At the PBEsol level, a neutral B vacancy defect (Vac_B) (site 2 of 2) in tetragonal GaInB₂N₄ in #82 (supercell size: 32 atoms) shows a mean outward displacement of first-shell atoms from the defect site of 0.241 angstrom and a maximum host-atom displacement Δr_max of 0.255 angstrom.

At the PBE level, orthorhombic PtCoFe₂ (010) in #71 (slab thickness = 4.3 Å) shows a surface energy of 1.86 J/m².

At the r²SCAN+D4 level, monoclinic Al₂GaInN₄ (010) in #8 (slab thickness = 8.1 Å) shows an EA of 3.82 eV.

At the r²SCAN+D3(BJ)-ATM level, a neutral N interstitial (Nᵢ) in orthorhombic GaIn₅N₆ in #25 (supercell size: 24 atoms) (remark: doubtful: the moment doesn't fit the electron count, so bands are partly filled on this k-mesh) shows a calculated widest DOS gap near the Fermi level EF of 0.286 eV and a calculated energy gap between occupied and unoccupied states of 0.000 eV.

At the LDA level, cubic PtNa₂H₆ (110) in #225 (slab thickness = 10.2 Å) shows a calculated energy band gap of 3.45 eV.

According to PBEsol, the (001) surface of MoP4 in C2/c (10.8 Å film) has an average nearest-neighbor distance of 2.221 angstrom, a slab thickness between the outermost nuclei of 9.115 angstrom and a minimum atomic pair distance r_min of 2.182 angstrom.

At the r2SCAN level, orthorhombic NbTaBiGe₂Sb in #44 shows a mean density of states in a window of roughly ±0.4 eV centred on EF of 0.267 states/eV per atom.

At the EAM (force field) level, monoclinic Ni₂Fe₃ in #12 shows a lowest zone-centre optic mode frequency (negative when imaginary) of 149.6 1/cm.

As measured, BaCl2 (Pnma) has a volume of 29.24 Å³/atom (diffraction). At the PET-OMat-S (machine-learned potential) level, orthorhombic BaCl₂ shows a volume of 30.8 Å³ per atom.

At the PW91 level, half-Heusler SnNiHf in #216 (remark: doubtful: it includes the strain energy of another functional's geometry) shows a ΔHf of -0.58 eV/atom.

At the LDA level, zinc blende SiC (110) (H-terminated 7.7 Å slab) shows an EA of 3.31 eV.

At the PBE level, a Pd substitutional on Pt (Pd_Pt) in trigonal Al₃CuPt in #156 (+2% (0001) epitaxial strain, dopant fraction 1/9) (remark: doubtful) shows a mean density of states in a window of roughly ±0.4 eV centred on EF of 0.242 states/eV per atom.

According to PBEsol, the (111) surface of antifluorite Li2Se in Fm-3m (10.3 Å film) has an ionization potential of 4.61 eV.

According to PBE, hcp Rh (101̄1) (slab thickness = 10.3 Å) (remark: doubtful: it includes the strain energy of another functional's geometry) has a surface energy of 2.08 J/m².

At the PBEsol level, a Co substitutional on Pt (Co_Pt) in monoclinic Ni₉Pt₂Mn in #10 (substitution level 1/4) shows a substitutional energy of 0.34 eV.

According to PBEsol, the (11-20) surface of MgSiN2 in R-3m (8.5 Å film) has an ionization potential of 4.65 eV.